Compound; Symmetry; Case; Functional; Remark; Result; lab value
B1 Ba2 Sb1 Se5; No. 8; -; r2SCAN+rVV10; -; total magnetic moment per atom 0.00 μB/atom; -
Br3 Ge1 Rb1; No. 40; -; r2SCAN+rVV10; -; volume per atom 34.7 Å³/atom; Br3 Ge1 Rb1 (Pna21): volume = 34.80 Å³/atom (diffraction)
Ni2RhTiO6; R3; -; r2SCAN+U; -; "maximum local magnetic moment 1.61 μ_B; μ_0M_s 0.35 T; absolute value of the spin polarization at E_F 100 %; ferromagnetic stabilization energy relative to the lowest competing magnetic order 11 meV per magnetic atom"; -
Cs2 Te1; No. 129; -; GGA-PBE; -; E_f -0.99 eV atom⁻¹; Cs2 Te1 (Pnma): formation enthalpy = -361.42 kJ/mol, or -1.2486 eV/atom (solution calorimetry)
Br7 C5 O5 Os3; No. 1; -; r2SCAN+rVV10; the magnetic order is undecided; total magnetic moment per atom 0.00 μB/atom; -
TlScS2; R3m; -; HSE; -; theoretical energy band gap 1.33 eV; TlScS2 (P63/mmc): band gap = 1.51 eV (optical)
Gd1 La2 Ni6; No. 141; -; r²SCAN; -; compression modulus 115 GPa; -
LaYV2O8; I-4m2; -; DD-r2SCANH with spin-orbit coupling; -; theoretical energy band gap 5.60 eV; -
Ca1 Fe4 S2; No. 136; -; r²SCAN; -; "maximum local magnetic moment 2.77 μ_B; μ_0M_s 1.25 T; absolute value of the spin polarization at E_F 72 %; ferromagnetic stabilization energy relative to the lowest competing magnetic order 44 meV per magnetic atom"; -
B1 Lu1 Ru6 Ta1; No. 216; -; r²SCAN; -; volume per atom 14.2 Å³/atom; -
Ag3 P1 S4; No. 5; -; r2SCAN+rVV10; -; volume per atom 20.8 Å³/atom; Ag3 P1 S4 (Pmn21): volume = 21.32 Å³/atom (diffraction)
Mn9 O10; No. 3; transition: Curie; PBE force theorem; -; energy width of the spin-wave dispersion within the force-theorem approach 156 meV; -